DFT results

With PET-MAD-S 1.6 (machine-learned potential), we obtain for CoNiSi₄ (cobalt nickel silicide) (space group P4/mmm) (uniaxial strain ∥ [001]: -1.5%) a volume of 12.6 Å3/atom.
Calculations on Ta₂O₅ (tantala) (space group Cmmm) (uniaxial strain ∥ [010]: +2%) with LDA yield a volume of 13.5 Å3/atom. In the lab, unstrained Ta2O5 (Pmmm) shows a volume of 12.73 Å³/atom (diffraction).
Calculations on Ba₃CdCrO₆ (barium cadmium chromium oxide) (space group R-3c) with PBE+U yield a volume of 16.1 Å3/atom.
With PET-OMAD-S (machine-learned potential), we obtain for TiSiC2 (space group P3m1) a volume of 11.6 Å3/atom.
With optB88-vdW, we obtain for intermetallic Ru₂PtNi (space group P3m1) a volume of 13.8 Å3/atom.
Calculations on Zn₃S₂Se (space group I-4m2) with Stillinger-Weber (force field) yield a volume of 20.9 Å3/atom.
Calculations on Ba₂ZrTiO₆ (barium zirconium titanium oxide) (space group Amm2) with PBE yield a volume of 14.4 Å3/atom.
With rigid-ion Morse (force field), we obtain for cubic zirconium dioxide (space group Fm-3m) (external pressure of 8 GPa) a volume of 10.7 Å3/atom. When ZrO2 (Fm-3m) at ambient pressure is measured, the volume is 11.34 Å³/atom (diffraction).